formula & space group & system & method & remark & maximum zone-center phonon frequency (no LO-TO splitting) [cm^-1] & measured \\
\hline
rhombohedral MgZrN$_2$ & #166 & - & DFT (PBE) & without LO-TO splitting & 616 & - \\
defect chalcopyrite CdIn$_2$Te$_4$ & - & - & r2SCAN meta-GGA & without LO-TO splitting & 172 & CdIn2Te4 (I-42m): highest zone-centre phonon 169 cm⁻¹ (infrared reflectivity) \\
In3GaAl2N6 & Cm & - & PET-OMat-S (machine-learned potential) & without LO-TO splitting & 683 & - \\
WMoS2Se2 & P-6m2 & - & PET-OMat-S+D3(BJ) (machine-learned potential) & without LO-TO splitting & 451 & - \\
coesite (SiO$_2$) & - & ε$_{biax}$ = -1.5% in the (001) plane & DFT (PBEsol) & without LO-TO splitting & 1227 & unstrained SiO2 (P42/mnm): highest zone-centre phonon 966.2 cm⁻¹ (Raman) \\
cubic ScRu$_3$C & #221 & - & DFT (PBE) & without LO-TO splitting & 520 & - \\
ilmenite-type ZnTiO$_3$ & - & - & DFT (PBEsol) & without LO-TO splitting & 685 & - \\
Sc2InN3 & P-3m1 & - & DFT (PBE) & without LO-TO splitting & 601 & - \\